Computed values

When HfZr₂W₃N₆ (P3) is calculated with PET-MAD-S 1.6 (machine-learned potential), the shear modulus (Hill average) is 155.8 GPa, the Young's modulus (Hill average) is 395.0 GPa, the highest zone-centre vibration of the computed cell is 715.6 cm⁻¹, the energy of mixing from HfWN2 and ZrWN2 in the P-6 structure is -4.242 meV/atom, the Poisson's ratio (Hill average) is 0.268 and the longitudinal speed of sound in a polycrystal is 6.450 km/s. We ran LAK on the (112̄0) Li₄PCl surface (R3̄m) (10.5 Å film) (remark: doubtful: it includes the strain energy of another functional's geometry) and found that its surface energy is 0.4 J/m2. When neutral selenium on the molybdenum site (Se_Mo) in WMoS₂Se₂ (P3m1) (under -1.5% of biaxial strain in the (0001) plane, 24-atom cell, from the pure elements) is calculated with LDA (remark: doubtful: it includes the strain energy of another functional's geometry), the defect formation energy is 5.9 eV. We ran MS2 on a neutral titanium vacancy (V_Ti) in tetragonal PbTiO₃ (P4mm) (30-atom cell, from the pure elements) (remark: doubtful: it includes the strain energy of another functional's geometry) and found that its defect formation energy is 13.4 eV. We ran LDA on the (112̄0) Cd₃Zn₂S₃Se₂ surface (R3m) (8.1 Å film) (remark: doubtful: it includes the strain energy of another functional's geometry) and found that its surface energy is 0.6 J/m2. When the (010) BaSrCuO₃ surface (Imm2) (4.0 Å film) is calculated with PBEsol, the density of states within about 0.2 eV of the Fermi level is 0.745 states/eV per atom. When the (001) surface of monoclinic HfO2 (P21/c) (5.2 Å film) is calculated with PBEsol (remark: doubtful: the cells may differ in a second way, such as a distortion that only some of them made, so their differences needn't come from the stated change), the ionization energy is 7.2 eV. Measurements on ZrO2 (P21/c) find a volume of 11.70 Å³/atom (diffraction). We ran SevenNet-0 (machine-learned potential) on rutile-type ZrO₂ and found that its volume is 13 Å³/atom. We ran r2SCAN on CsRbO2 (Imm2) and found that its computed band gap is 2.2 eV. We ran Stillinger-Weber (force field) on Zn₅S₂Se₂Te (Imm2) and found that its shear modulus (Hill average) is 29.42 GPa, its Young's modulus (Hill average) is 78.79 GPa, its Poisson's ratio (Hill average) is 0.339, its longitudinal speed of sound in a polycrystal is 4.955 km/s, its transverse speed of sound in a polycrystal is 2.445 km/s and its elastic Debye temperature is 288.1 K. We ran PBE on SnGeSi₂O₈ (C2) and found that its volume is 16 Å³/atom. When the (100) W₂MoSi₆ surface (C2/m) (11.8 Å film) is calculated with SevenNet-l3i5 (machine-learned potential), the surface energy is 2.4 J/m2. When the (110) surface of B2 ScRu (Pm-3m) (18.2 Å film) is calculated with PBE, the density of states within about 0.2 eV of the Fermi level is 0.987 states/eV per atom. When iron at the aluminum position (Fe_Al) in In₂AlPAs₂ (Cm) (25% Fe) is calculated with HSE06, the computed widest gap near the Fermi level is 0.874 eV, the computed gap between filled and empty levels is 0.874 eV, the net spin moment of the cell is 5 μB and the largest spin moment on one atom is 3.754 μB. We ran PBEsol on iron at the ruthenium position (Fe_Ru) (next to 4 Ni, 4 Ru and 4 Zr) in ScZrRu₃Ni₃ (P4̄m2) (8.33% Fe) and found that its density of states within about 0.4 eV of the Fermi level is 1.047 states/eV per atom, its spin polarisation near the Fermi level is -1.17 %, its net spin moment of the cell is 1.712 μB and its largest spin moment on one atom is 1.949 μB. Experiment gives Si0.5Ge0.5 (alloy, amorphous) an optical gap of 1.43 eV (film, hydrogenated a-Si,Ge:H, about 50 at.% Ge, magnetron sputtered, Tauc plot). We ran PBE0@PBE on the (110) surface of zinc-blende SiGe (F-43m) (4.0 Å film, hydrogen-capped) and found that its computed band gap is 3.6 eV. We ran SevenNet-0+D3(BJ) (machine-learned potential) on Sb₂SeSI₂ (Pmc2₁) and found that its volume is 30 Å³/atom. We ran PBEsol on hafnium at the niobium position (Hf_Nb) in Zr₃NbC₄ (R3̄m) (1 in 4) and found that its substitution energy is -0.8 eV. When the (010) GaAl₂Sb₃ surface (Imm2) (6.5 Å film) is calculated with r2SCAN (remark: doubtful: it includes the strain energy of another functional's geometry), the surface energy is 0.7 J/m2. We ran LDA on a sheet of GeBiSbTe4 (Cm) (1 layer) (remark: doubtful: it includes the strain energy of another functional's geometry) and found that its energy of formation is -0.1 eV/atom. We ran PBE on Cd3ZnSeS3 (Pmm2) and found that its mean distance from S to its 4 nearest neighbours is 2.533 Å. When MgZnF₄ (Cmmm) is calculated with PBE (remark: doubtful), the lowest optical phonon at the zone centre (negative if imaginary) is 79.77 cm⁻¹. When PrOCl (P4/nmm) is measured, a = 4.051, c = 6.81 Å (PbFCl type). We ran PBE on matlockite-type PrOCl and found that its lattice constant a is 4.047 Å, its lattice constant c is 6.899 Å, its density is 5.655 g/cm³, its mean distance to the nearest neighbour is 2.618 Å and its shortest distance between two atoms is 2.344 Å. We ran SCAN on the (100) orthorhombic BaH₂ surface (13.3 Å film) (remark: doubtful: it includes the strain energy of another functional's geometry) and found that its surface energy is 0.4 J/m2.